Computed values

ZrAg5Sn2 in Pmm2, Bi substituting for Sn (site 1 of 2), 1 in 8 by r²SCAN → D(E) averaged from about 0.4 eV below to about 0.4 eV above EF 0.399 states/eV per atom
Ga5PAs4 in Cm, Hg-on-Ga substitution (site 3 of 5), 1 of 15 replaced by r²SCAN → calculated largest gap near EF 0.913 eV, calculated gap between the highest occupied and lowest unoccupied levels 0.000 eV; vs experiment: undoped Ga5PAs4 (alloy, F-43m): band gap 1.62 eV (300 K)
Ag2CuSn in Pmn21, (100) face, thickness t = 4.6 Å by PBEsol → D(E) averaged from about 0.2 eV below to about 0.2 eV above EF 0.493 states/eV per atom
ScGaN2 in P3m1, (11-20) face, thickness t = 8.4 Å by PBEsol → calculated E_gap 1.86 eV
Mg4I7Br in P3m1 by r2SCAN+rVV10 (remark: doubtful: it includes the strain energy of another functional's geometry) → formation enthalpy -1.53 eV/atom
delafossite silver indium oxide, Sn-on-In substitution, 1 of 7 replaced by LDA → calculated gap between the highest occupied and lowest unoccupied levels 0.000 eV
wurtzite lithium bromide in P63mc, neutral Li-site vacancy, 36-atom host supercell by r2SCAN+rVV10 → M_tot per cell 1 μB, maximum local spin moment 0.147 μB
SbGaSe2Te in R3m, nanosheet, N = 2 layers by PBE+D3(BJ) (remark: doubtful) → WF 4.13 eV
O3-type NaCrS2 in R-3m, (11-20) surface, 3.5 Å film by HSEsol → net spin moment 0.75 μ_B/atom
MnBi2Te4 in R-3m, sheet, 2 layers by LDA → E_vac − E_CBM 4.24 eV
In3GaTe2Se2 in C2 by r²SCAN → cell volume per atom 30.6 Å³/atom
Ru2Ni2Cu in C2/m by PBEsol → formation enthalpy 0.14 eV/atom